ordered In0.75Al0.25P in Cm, (0 1 0) face, 6.2 Å slab; HSE06@PBE; calculated Eg (direct) 1.472 eV [experiment: In0.75Al0.25P (alloy, P63mc): band gap 2.05 eV (nanostructure, 300 K, cathodoluminescence)]
BiSbTe3 in P21/m, sheet, 2 layers; PBE+D3(BJ); cleaving energy 0.47 J/m2
Li2Mg4CoAu in R-3m, (11-20) surface, 11.3 Å film; DFT (PBEsol); mean distance to the closest neighbouring atom 2.666 Å; geometric slab thickness excluding atomic radii 9.257 Å; minimum distance between any two atoms 2.544 Å
CoNiSi2 in Pmc21, (110) surface, 11.0 Å film; DFT (PBE); mean distance to the closest neighbouring atom 2.254 Å; geometric slab thickness excluding atomic radii 9.601 Å; minimum distance between any two atoms 2.214 Å
HfSn3O8 in C2/m, N replacing O (site 3 of 3), on 1 of 16 sublattice sites; mBJ; total spin magnetic moment of the cell 1 μB; largest local spin magnetic moment μ_spin 0.636 μB
rock salt zirconium(IV) carbide, (0 0 1) face, 11.8 Å slab; DFT (LDA); electron work function 4.20 eV [experiment: ZrC (Fm-3m): work function 3.8 eV]
NbWS2Se2 in P3m1, As replacing S (next to 3 Nb), on 1 of 8 sublattice sites; GFN1-xTB (tight binding); electronic density of states near the Fermi level (within about 0.4 eV) 0.608 states/eV per atom
TaMoS2Se2 in P3m1, P substituting for S (next to 3 Ta), 1 in 8; SevenNet-l3i5 (machine-learned potential) (remark: doubtful: it includes the strain energy of another functional's geometry); substitution energy E_sub 1.29 eV